First-principles data

Calculations on orthorhombic lead(II) oxide [Cmce, no. 64] (keeping the SnO lattice) with r²SCAN+rVV10 yield an electron band mass of 0.30 mₑ. Measurements on BaAg2SnSe4 (I222) find a volume of 27.81 Å³/atom (298 K, diffraction). Calculations on tetragonal BaAg2SnSe4 [I-42m, no. 121] with MACE-MPA-0 (machine-learned potential) yield an atomic volume of 28.8 Å3/atom. With MACE-MPA-0 (machine-learned potential), we obtain for rhombohedral In6AlSb3As4 [R3m, no. 160] an isotropic shear modulus μ (Hill approximation) of 20.04 GPa, a Hill-averaged Young's modulus of 53.25 GPa, a C11 of 77.49 GPa, a C12 of 37.53 GPa, a C13 of 41.56 GPa and a C33 of 70.13 GPa. With MACE-MPA-0 (machine-learned potential), we obtain for Pt2Pd2Co5 [C2/m] an atomic volume of 13.2 Å3/atom. Calculations on orthorhombic Al4Se4TeS [Pmm2, no. 25] ((100)-plane biaxial strain: -3%) with HLE17 yield a calculated E_gap of 2.88 eV. Calculations on tetragonal CrPd2Ag [P4/mmm, no. 123] with LDA yield a magnetic moment of 0.84 μB per atom. With MACE-MPA-0 (machine-learned potential), we obtain for rhombohedral Nb4W2CoAg [R-3m, no. 166] an atomic volume of 16.7 Å3/atom. Calculations on monoclinic Ca5BiPO2 [Cm, no. 8] with HSE yield a photon energy at which the absorption coefficient reaches 10 μm⁻¹ of 2.577 eV, a R(589 nm) of 26.70 %, a refractive index at a wavelength of 589 nm of 3.134, an Im(ñ) at 589 nm of 0.114, a refractive index at a wavelength of 193 nm of 1.527 and an Im(ñ) at 193 nm of 1.615. Calculations on monoclinic IrNi5 [C2/m, no. 12] (ε_[001] = -0.8%, uniaxial) with r²SCAN yield a magnetic moment of 0.78 μB per atom. As measured, IrMn (P4/mmm) has a volume of 13.53 Å³/atom (diffraction). With rVV10, we obtain for tetragonal IrMn [P4/mmm, no. 123] an atomic volume of 13.4 Å3/atom. With MS-PBEl, we obtain for monoclinic Hg4ZnSeTe4 [Cm, no. 8] (keeping the Cd4ZnSeTe4 lattice) a calculated E_gap of 0.00 eV. Calculations on tetragonal AgCd2AlTe4 [I-42m, no. 121] with LDA yield an enthalpy of formation of -0.31 eV per atom. Calculations on Zn3Se2Te [I-4m2] (+2% uniaxial strain along [100]) with PBE0-1/3 yield a photon energy at which the absorption coefficient reaches 10 μm⁻¹ of 4.289 eV, a R(589 nm) of 18.02 %, a refractive index at a wavelength of 589 nm of 2.475, an Im(ñ) at 589 nm of 0.000, a refractive index at a wavelength of 193 nm of 3.091 and an Im(ñ) at 193 nm of 1.219. With BEEF-vdW, we obtain for orthorhombic Mg3RuPd2InPb2 [Amm2, no. 38] an atomic volume of 20.4 Å3/atom. Calculations on a nanosheet of magnesium chloride (in-plane strain: +1%, biaxial) with TASK (remark: doubtful: the result may have an error that comes from the set-up or the analysis) yield an electron band mass of 0.68 mₑ. Calculations on tetragonal BaPbAl4S8 [P422, no. 89] ((100)-plane biaxial strain: -3%) with MACE-MPA-0 (machine-learned potential) yield an energy relative to the unstrained structure of 12.43 meV per atom and a ⟨σ_∥⟩ (tension positive) of -2.775 GPa. Calculations on tetragonal InGa2 [I4/mmm, no. 139] with r²SCAN yield an atomic volume of 20.7 Å3/atom. Calculations on Ru4Ag2CuNi5 [Cm] (Cm order with 33% unlike pairs) with r²SCAN yield an atomic volume of 13.1 Å3/atom. With HSE, we obtain for tetragonal triniobium aluminide [P4/mmm, no. 123] an electronic density of states near the Fermi level (within about 0.2 eV) of 0.430 states/eV per atom. With r²SCAN, we obtain for tetragonal WMn2Ge [P4/mmm, no. 123] a unit cell dimension a of 2.976 Å, a unit cell dimension c of 5.678 Å, a calculated density of 12.10 g/cm³, a ⟨d_NN⟩ of 2.533 Å, a shortest Mn–X distance (X in the first shell) of 2.528 Å and a longest center-to-vertex distance in the Mn coordination polyhedron of 2.976 Å. With PBEsol+DMFT, we obtain for CoNi4Cu3 [P2/m] (+1% biaxial strain in the (001) plane) a calculated E_gap of 0.00 eV. Calculations on monoclinic Pd5NiGe4 [Pm, no. 6] with HSE yield an electronic density of states near the Fermi level (within about 0.2 eV) of 0.145 states/eV per atom. With GGA-PBEsol, we obtain for orthorhombic Co6PdNi5 [Immm, no. 71] an enthalpy of formation of 0.03 eV per atom. With PBEsol+D3(BJ), we obtain for tetragonal SbGaO2S [P4mm, no. 99] an enthalpy of formation of -1.29 eV per atom. With SevenNet-0 (machine-learned potential), we obtain for monoclinic La6HfSc2 [C2/m, no. 12] (ordered, space group C2/m, 33% unlike pairs) a relative energy E_rel (reference: Immm ordering) of -1.103 meV per atom. Calculations on rhombohedral Mg2LaTaO6 [R-3, no. 148] (P = 10 GPa) with r²SCAN yield a calculated smallest valence-to-conduction band gap at the same k-point of 4.919 eV. Calculations on TaPt6Pb [P4/mmm] with optB88-vdW yield an enthalpy of formation of -0.39 eV per atom. With GGA-PBEsol, we obtain for orthorhombic Ag2ScAsSe4 [Imma, no. 74] an atomic volume of 20.8 Å3/atom. Calculations on trigonal SnVS2Se2 [P-3m1, no. 164] with rVV10 yield an atomic volume of 22.5 Å3/atom. Calculations on trigonal InAl5N6 [P3m1, no. 156] with PET-MAD-S 1.6 (machine-learned potential) yield an atomic volume of 11.2 Å3/atom. With r²SCAN+rVV10, we obtain for monoclinic germanium dioxide [C2/m, no. 12] an electron band mass of 0.54 mₑ. With r²SCAN, we obtain for YbPt [Pm-3m] (remark: doubtful) an average electron speed at the Fermi level of 0.369 10⁵ m/s.